Computed values

r2SCAN predicts that the (110) surface of KBiW2O8 (C2/c) has a surface energy per unit area of 0.5 J m⁻². r²SCAN+D4 gives P2Te3 (R-3m, rhombohedral) a computed bandgap energy of 0.0 eV. r2SCAN gives a dilute Ti solute in CoRu (Pmma) a titanium heat of solution of -1.37 eV, a heat of solution of titanium at its solubility limit of 0.31 eV and a relaxation volume of the Ti solute of 1.3 Å³. the study of a defect (r²SCAN, against HSE06's band edges) predicts that the point defect Zn(i) in Al2Cu2TeS3 (C2, monoclinic) has a mid-gap defect formation energy in the most favourable chemical-potential limit of 2.77 eV and a formation energy of the interstitial with the Fermi level at midgap, referenced to the pure element of 2.01 eV. r²SCAN, initial state alone gives Ti4Ta2C5 (C2/m) (element: C) a site-averaged C 1s BE (initial-state approximation) of 283.28 eV and a range of initial-state C 1s binding energies across sites of 0.16 eV. the study of a defect (r²SCAN, against HSE06's band edges) gives the point defect Sn(As) in AlGa7As8 (F-43m, cubic) a mid-gap defect formation energy in the most favourable chemical-potential limit of 0.85 eV and a ΔHf of the defect at EF = E_VBM + Eg/2 on its energetically preferred site, in its most favorable growth limit of 0.85 eV. r2SCAN gives In8BeY7Te16 (C2, monoclinic) a G of 20 GPa and a Young modulus of 49 GPa. r2SCAN gives GaCdBO4(101) surface (I-4, tetragonal) (remark: may be polar) a surface energy per unit area of 1.3 J m⁻². r²SCAN+D4 predicts that Lu2Te5O13 (P-1) has an E_form of -1.9 eV atom⁻¹. r²SCAN+rVV10 predicts that the (013) surface of YIrCu (Imma) has a surface energy per unit area of 1.9 J m⁻². r2SCAN predicts that GaMgH5 (Pnma, orthorhombic) has a computed bandgap energy of 4.3 eV. r2SCAN predicts that La2ZnO4 (Pnma) has an electron DOS mass of 0.62 m_0, a m*_DOS,h of 4.84 m_0, a minimum energy separation to the next conduction band for states near the CBM of 0.66 eV, a minimum directional electron effective mass of 0.58 m_0, an effective electron mass mn* in the direction of largest mass of 0.66 m_0 and an energy separation between the CBM and the opposite-spin conduction band edge of 0.00 eV. r2SCAN gives Ir6Sc17CuO36 (P1, triclinic) an atomic volume of 12 A^3/atom. r2SCAN gives Sc2PdAg (Fm-3m) a surface energy of the most stable facet and termination of 1.22 J m⁻² and a WF of the most easily formed facet in its most stable termination of 3.58 eV. r²SCAN+U (on a learned potential's structures, which DFT didn't relax again where its forces were small, with any size correction from that potential's own relaxations) gives Fe2NiO4 (P4122, tetragonal) (ion: O, by: vacancy, directions: 3) (remark: here with no correction for the supercell's size) an oxygen vacancy migration energy for three-dimensional diffusion of 1.16 eV. r2SCAN predicts that MnFe4B2P (I4/mcm) has a G of 122 GPa and a Young modulus of 302 GPa. HSE06 predicts that BiY3S6 (P21/m, monoclinic) has a computed min. direct gap of 2.05 eV and a computed band-gap energy (incl. SOC) of 1.77 eV. r2SCAN gives Zn5PtZr(113) surface (P4/mmm, tetragonal) a work function of 4.0 eV. RPBE gives Zn4SeS3(11-20) surface (R3m, rhombohedral) a H adsorption energy (RPBE) of 1.78 eV. r2SCAN gives Ga2Pt4Na(110) surface (P42/mnm, tetragonal) a surface energy per unit area of 1.4 J m⁻². r2SCAN predicts that MgBa2O3 (C2/c, monoclinic) has a self-trapped hole level depth of 1.55 eV and a self-trapped hole (STH) binding energy of 0.55 eV. r²SCAN+rVV10 gives Pd3Se8 (R-3, rhombohedral) a D_calc of 6.81 g/cm³, an energy above the lowest-energy combination of other phases of 19 meV per atom, an atomization energy per atom of 3.42 eV atom⁻¹ and a N(EF) of 0.61 per eV per atom. HSE06 gives K2CaBr4 (Pbam) a computed min. direct gap of 5.59 eV. r2SCAN gives the (30-31) surface of Y3Tl (P63/mmc) a surface energy per unit area of 1.0 J m⁻². r2SCAN gives Ba(OH)2·3H2O (Pnma, orthorhombic) a total magnetic moment per atom of 0.0 μ_B/atom. r2SCAN predicts that Cu8Ga7WO16 (P1) has a computed bandgap energy of 0.0 eV. an estimate of Ce³⁺'s light (PBEsol ΔSCF and a learned potential's force constants) gives pyrochlore-type Zr2La2O7 a predicted Stokes shift ΔS of the Ce³⁺ activator of 0.13 eV and an estimated FWHM of each of the two Ce³⁺ emission bands at room temperature of 150 meV. r²SCAN+rVV10 predicts that AlLuO3(100) surface (Pnma, orthorhombic) (remark: about 0.6 eV less on a face of like energy) has an electron affinity χ from a semilocal functional of 0.41 eV and a VBM depth below vacuum (semi-local functional) of 7.16 eV. r2SCAN predicts that CuHf4N3 (R-3m) has an E_form of -1.4 eV atom⁻¹. r²SCAN+rVV10 gives cubic SrZrO3 (Pm-3m) a bulk elastic modulus of 170 GPa. As measured, SrZrO3 (Pnma) has a bulk modulus of 157 GPa (powder, quoted from McKnight et al. and Knight and Bull). r2SCAN gives Li5Ni9P7 (P-6) a bulk elastic modulus of 136 GPa. PBEsol gives Sn2CuLa3 (Pnma, orthorhombic) a G of 25 GPa and a Young modulus of 63 GPa.